Compound  Symmetry  System  Theory  Remark  Result  measured
La<sub>2</sub>GeBr<sub>2</sub>  -  free-standing 2D crystal, biaxial in-plane strain ε = +1.6%  PET-MAD-S 1.6 (machine-learned potential)  -  E<sub>strained</sub> − E<sub>unstrained</sub> 3.657 meV per atom; average in-plane stress σ<sub>2D</sub> (+ tensile, − compressive) 1.056 N/m  -
InGaZnO4  R3m  -1.2% biaxial strain in the (0001) plane  DFT-PBEsol  doubtful  static dielectric constant ε<sub>0</sub> 11.2  -
B20 cobalt monogermanide  P2<sub>1</sub>3, no. 198  15 GPa  DFT-PBE  -  calculated energy band gap 0.00 eV  CoGe (P213) at ambient pressure: band gap = 0 eV (metallic, no gap)
sodium lanthanum titanate  P4/mmm, no. 123  -  MS2  doubtful: it includes the strain energy of another functional's geometry  E<sub>form</sub> -3.13 eV/atom  -